Simulation summary

Q: What does PBE give for MoSiC2 (No. 115)?
A: The in-plane ρλ product is 7.605 10⁻¹⁶ Ω m², the c-axis resistivity scaling figure of merit (ρ_0λ) is 9.285 10⁻¹⁶ Ω m², the Hill-averaged shear modulus G_H is 67.08 GPa, the isotropic Young's modulus in the Voigt–Reuss–Hill (VRH) scheme is 181.4 GPa, the C11 is 319.8 GPa and the C12 is 105.0 GPa.

Task: estimate the revTPSS result for cubic WO3 (+2% (110) biaxial strain) (remark: without LO-TO splitting).
Answer: highest phonon wavenumber at q = 0 (without LO–TO splitting) 580 cm⁻¹

Q: What does PBE give for a sheet of GeSe (+3% biaxial strain in its plane)?
A: The lowest optical phonon frequency at Γ (imaginary shown as negative) is 73.02 cm⁻¹.

Q: What does PBEsol give for Li2MnF6 (No. 113)?
A: The magnetic moment per atom is 0.33 μ_B/atom.

Task: estimate the GW (G0W0@PBE) result for rhombohedral LaAlO3 (R-3c).
Answer: computed lowest direct bandgap 6.021 eV
Measurements on LaAlO3 (R-3c) find a band gap of 5.6 eV (perovskite).

Task: estimate the HSE06@PBE result for BN (No. 216) (at a pressure of 3 GPa).
Answer: computed lowest direct bandgap 10.59 eV
Experimentally, BN (hexagonal (layered), P63/mmc) has a smallest direct gap of 6.42 eV (film, 300 K, photocurrent excitation spectroscopy).

Q: What does PBEsol give for Pd3Pt3GeSi2 (No. 174)?
A: The crystal density is 13.19 g/cm^3, the average nearest-neighbor distance is 2.470 Å, the a is 6.486 Å, the unit-cell edge length c is 3.570 Å and the mean Pt-site bond distance (CN = 4) is 2.446 Å.

Task: estimate the PBE result for MnCoNi6 (No. 25) (uniaxially strained by +4.5% along [001]).
Answer: volume 11.4 Å^3/atom

Task: estimate the PBE result for YInAlN3 (No. 4) (applied [100]–[010] shear of +2.4%) (remark: doubtful).
Answer: orientationally averaged effective hole mass (harmonic average) 1.892 m0

Task: estimate the GFN1-xTB (tight binding) result for SiGe (No. 156) (at a pressure of 3 GPa) (remark: without LO-TO splitting).
Answer: highest phonon wavenumber at q = 0 (without LO–TO splitting) 464 cm⁻¹
Experiment gives Si0.5Ge0.5 (diamond-type random alloy, Fd-3m) a highest zone-centre phonon of 490 cm⁻¹ (film, 300 K, Raman scattering).

Task: estimate the PBEsol result for CsAgF3 perovskite (I4/mcm) (remark: doubtful: it includes the strain energy of another functional's geometry).
Answer: ΔH_f -1.85 eV atom⁻¹

Task: estimate the PBE+U result for CuGaO2 (No. 156).
Answer: magnetic moment per atom 0.03 μ_B/atom